DFT (PBE) run on SbAl2BN4 (No. 8), external pressure of 5 GPa finished: density of states N(E) averaged over approximately E_F ± 0.2 eV = 0.118 states/eV per atom
r2SCAN meta-GGA run on Bi6SSe2Te6, two-dimensional (2D) nanosheet (remark: doubtful) finished: electron affinity (EA) = 4.27 eV
DFT-LDA run on ordered GaTe0.25Se0.5S0.25 (No. 156) finished: ΔE_f = -0.51 eV per atom
PET-OMAD-S (machine-learned potential) run on Sn2Si4C5Ge (Pm) finished: Voigt–Reuss–Hill shear modulus = 104.3 GPa, E_Hill = 252.7 GPa, ν_VRH = 0.211, longitudinal acoustic velocity (polycrystalline average) = 7.518 km/s, polycrystalline shear wave velocity = 4.549 km/s, Debye temperature from elastic wave velocities = 632.7 K
r²SCAN+rVV10 run on NiAs-type CrSb, external pressure of 10 GPa finished: net magnetization = 1.35 Bohr magnetons per atom
DFT (PBE) run on rubidium copper titanium nitride RbCuTiN2 (No. 115) (remark: doubtful: it includes the strain energy of another functional's geometry) finished: ΔE_f = -0.48 eV per atom
r2SCAN meta-GGA run on gallium phosphide GaP (No. 166) finished: mean atomic volume = 20.6 Å³ per atom; vs experiment: GaP (F-43m): volume = 20.24 Å³/atom (diffraction)
DFT (PBEsol) run on Fe-Co-Ni compound FeCoNi (No. 156), applied [0001]–[1-100] shear of +1.2% finished: net magnetization = 1.61 Bohr magnetons per atom; vs experiment: unstrained Fe0.3333Co0.3333Ni0.3333 (alloy, Fm-3m): saturation moment per atom = 1.7 μB (5 K, SQUID magnetometry)